Calculated properties

We ran HSE on Ca2PdH4 (space group I4/mmm) and found that its theoretical minimum direct band gap is 1.293 eV.

When InGaNAs (010) (space group Cm, monoclinic) (film 5.5 angstroms in thickness) is calculated with r²SCAN, the theoretical minimum direct band gap is 0.676 eV.

We ran r2SCAN+D3(BJ) on Cs2HgSnTe4 (space group I-42m, tetragonal) and found that its theoretical minimum direct band gap is 1.407 eV.

When Ba2MgB2S6 (100) (space group C2/m, monoclinic) (film 9.9 angstroms in thickness) is calculated with r²SCAN, the theoretical minimum direct band gap is 2.148 eV.

We ran TASK on Bi3SbS2Te4 (space group Pm, monoclinic) and found that its theoretical minimum direct band gap is 0.983 eV.

We ran N12-SX on ordered Ga0.2Al0.8P0.8As0.2 (100) (space group Imm2, orthorhombic) (film 5.8 angstroms in thickness) and found that its theoretical minimum direct band gap is 1.115 eV.

We ran HSEsol on the (010) surface of monoclinic Cu2SiS3 (space group Cc) (5.5 Å film) and found that its theoretical minimum direct band gap is 1.018 eV. In the lab, bulk Cu2SiS3 (Cc) shows a band gap of 2.56 eV (powder).

When the (11-20) surface of LiAuC2 (space group P-6m2) (16.9 Å film) is calculated with HSE, the theoretical minimum direct band gap is 2.068 eV.

When Sr3Ga2O6 (101) (space group I4/mmm, tetragonal) (film 3.8 angstroms in thickness) is calculated with HSE, the theoretical minimum direct band gap is 3.578 eV.

When Cs2BaCd2Te4 (010) (space group C2/m, monoclinic) (film 9.4 angstroms in thickness) is calculated with HSE12, the theoretical minimum direct band gap is 2.013 eV.

When the (010) surface of SnSiGe2 (space group Pmc21) (14.2 Å film, hydrogen-capped) is calculated with LAK, the theoretical minimum direct band gap is 0.826 eV.

When InBiTe2 (11-20) (space group R-3m, rhombohedral) (film 9.0 angstroms in thickness) is calculated with GGA-PBEsol, the theoretical minimum direct band gap is 0.302 eV.

We ran HISS on a two-dimensional (2D) nanosheet of ordered InGaSe2.5Te0.5 (space group Cm, monoclinic) (1L) and found that its theoretical minimum direct band gap is 1.463 eV.

We ran r²SCAN on Pb3CdSnTe5 (010) (space group Cm, monoclinic) (film 4.5 angstroms in thickness) and found that its theoretical minimum direct band gap is 1.520 eV.

We ran HSEsol on the (11-20) surface of Pb3Sn2Se2Te3 (space group R3m) (4.4 Å film) and found that its theoretical minimum direct band gap is 1.715 eV.

We ran HISS on ordered In0.2Ga0.8As0.2Sb0.8 (010) (space group Cm, monoclinic) (film 8.6 angstroms in thickness) and found that its theoretical minimum direct band gap is 1.621 eV.